Simulation summary

We ran HSE on Sn(O2)2 [I41/amd] and found that its calculated band-gap energy is 3.3 eV.
When triclinic Ge<sub>4</sub>Se<sub>3</sub>S [P-1] is calculated with HSE, the calculated band-gap energy is 1.5 eV. As measured, GeS0.25Se0.75 (alloy, Pnma) has a band gap of 1.27 eV (nanostructure, diffuse reflectance).